First-principles data

Experimentally, ZnAl2Se4 (I-4) has a volume of 23.58 Å³/atom (diffraction). ZnAl2Se4 (I-4) was studied in PBE, where its volume equals 24.9 Å³ per atom. Within r2SCAN, LaZnIn (P6₃mc, No. 186) is found to have a volume of 25.8 Å³ per atom. Within r2SCAN, ThTc₂O₆ (P3̄1m, No. 162) is found to have a volume of 13.2 Å³ per atom. Within r2SCAN+U, La2BeNiO6 (Fm-3m) is found to have a volume of 10.4 Å³ per atom.